Simulation summary

| compound | symmetry | case | method | remark | result | experiment |
|---|---|---|---|---|---|---|
| B1 CeN | - | - | the RPA on formation and cohesion (on r²SCAN's orbitals) | - | RPA energy of formation ΔEf -1.578 eV/atom | formation enthalpy -78 kcal/mol (298 K) |
| La2Mn2O3Se2 | I4/mmm, tetragonal | - | DFT (r2SCAN) | - | enthalpy of formation -2.54 eV/atom | - |
| Mg2SnSiN4 | I-42m | (111) surface | r²SCAN+rVV10 | may be polar | surface formation energy 2.49 J/m² | - |
| Li4Mn3O8 | R-3m, rhombohedral | - | derived from the RPA on the spins' coupling (on r²SCAN+U's orbitals) | too small to rank the orders | RPA energy of the ferromagnetic state relative to the most stable antiparallel order -2 meV per magnetic atom | - |
| Sc2(SeO3)3 | P63/m, hexagonal | - | DFT (r2SCAN) | - | atomic volume 15.9 A^3/atom | volume 15.68 Å³/atom (diffraction) |
| SrSiF6 | Fm-3m, cubic | - | hybrid DFT (HSE06) | - | calculated direct band gap 9.31 eV | - |
| Ruddlesden–Popper Sr3Ti2O7 | - | - | r²SCAN+U+rVV10 | - | G-modulus 95 GPa; modulus of elasticity in tension 238 GPa | - |
| ordered CuAlTe1.5S0.5 | C2, monoclinic | - | hybrid DFT (HSE06) | - | calculated direct band gap 2.06 eV; bandgap calculated with spin–orbit coupling (SOC) 1.94 eV | - |
| Ni3Ir2 | R-3m, rhombohedral | - | DFT (r2SCAN) | - | D_calc 14.98 g/cm3; energy above the lowest-energy combination of other phases 58 meV atom⁻¹; atomization energy per atom 5.60 eV/atom; Fermi-level density of states 1.04 per eV per atom | - |
| EuCoGe3 | I4mm | - | PBEsol+DMFT at 600 K with a fixed double counting and no 4f levels on divalent Eu | - | instantaneous on-site magnetic moment m_inst (DMFT) 1.344 Bohr magnetons; long-time μ_loc (DMFT) 0.11 Bohr magnetons | - |
| NbRh6Be5 | Immm, orthorhombic | - | DFT (r2SCAN) | - | atomic volume 11.6 A^3/atom | - |
| CaMg2Sb2 | P-3m1, trigonal | - | AFQMC on cohesion (against r²SCAN) | - | ΔE_coh (AFQMC − DFT) 0.02 eV/atom | - |
| Co2P-type MnFeP | - | double counting: fixed, bands: r2scan, kelvin: 600 | r²SCAN+DMFT at 600 K with a fixed double counting | - | magnetic-ion contribution to the states at the poorer edge of the DMFT gap (0 if there is no gap or a wide band sets it) 0.00 % | - |
| ordered Hf0.5Zr0.5Mn2 | P63mc, hexagonal | - | DFT (r2SCAN) | - | bulk modulus K 88 GPa | - |
| Fe13Ge2 (110) | C2/m, monoclinic | - | DFT (r2SCAN) | - | vacuum work function 4.19 eV | - |
| ε-FeSi-type NiSi | - | - | derived from the RPA on the volume (on r²SCAN's orbitals) | - | ρ_RPA 6.32 g/cm3 | NiSi (B31 (MnP type), Pnma): density 5.86 g/cm³ |
| LiMo2O4 | Imma, orthorhombic | - | r²SCAN+U | - | stabilisation energy of the lowest-energy order found (collinear or non-collinear) with respect to the candidate's own magnetic order 0.0 meV per magnetic atom; energy lowering due to spin noncollinearity with the structure frozen 1.9 meV per magnetic atom; E(lowest collinear) − E(noncollinear) 0.0 meV per magnetic atom; energy gain of noncoplanar order over the lowest coplanar or collinear state 0.0 meV per magnetic atom; stabilization energy of the lowest collinear or noncollinear state relative to the ferromagnet 103.8 meV per magnetic atom; magnetisation with non-collinear order allowed 0.00 T | - |
| ilmenite NaSbO3 | - | - | r²SCAN+rVV10 | - | G-modulus 44 GPa; modulus of elasticity in tension 113 GPa | - |
| Sr3Ti2O6 (001) | I4/mmm, tetragonal | - | DFT (r2SCAN) | - | vacuum work function 1.74 eV | - |
| L12 TaRh3 | - | - | DFT (r2SCAN) | - | enthalpy of formation -0.65 eV/atom | - |
| Fe3Pd5 | Cmmm, orthorhombic | - | DFT (r2SCAN) | - | D_calc 10.32 g/cm3; energy above the lowest-energy combination of other phases 19 meV atom⁻¹; atomization energy per atom 4.45 eV/atom; Fermi-level density of states 0.61 per eV per atom | - |
| ordered Ge0.3125Si0.6875 (011) | P1, triclinic | - | DFT (r2SCAN) | may be polar | surface formation energy 1.48 J/m² | - |
| Mn5Os3 | Amm2, orthorhombic | spin-paired calculation | DFT (r2SCAN) | - | atomic volume 11.9 A^3/atom | - |
| 3R-CuAlO2 | - | - | hybrid DFT (HSE06) | - | calculated direct band gap 3.98 eV | - |
| B2 TiOs | Pm-3m | (211) surface | DFT (r2SCAN) | - | vacuum work function 3.81 eV | - |
| Sc4Cr2O9 | P-3c1, trigonal | - | r²SCAN+U | - | calculated E_gap 3.34 eV | - |
| LaYO2(O2) | Cm, monoclinic | - | hybrid DFT (HSE06) | - | enthalpy of formation -3.00 eV/atom | - |
| SrTa2N4 | Cmcm, orthorhombic | - | DFT (r2SCAN) | - | atomic volume 12.5 A^3/atom | - |
| MgS2O7 | P-1, triclinic | - | derived from diffusion Monte Carlo on cohesion (with LDA's fixed nodes) and from the RPA on formation and cohesion (on r²SCAN's orbitals) | - | RPA underestimation of the cohesive energy 0.27 eV/atom | - |
| BiInTe | P3m1, trigonal | - | r²SCAN+rVV10 | - | atomic volume 36.2 A^3/atom | - |
| YBO3 | Cmcm | - | diffusion Monte Carlo on cohesion (with LDA's fixed nodes) | - | DMC cohesive energy 7.18 eV/atom | - |
| NdP5 (100) | P21/m, monoclinic | - | DFT (r2SCAN) | - | surface formation energy 0.70 J/m² | - |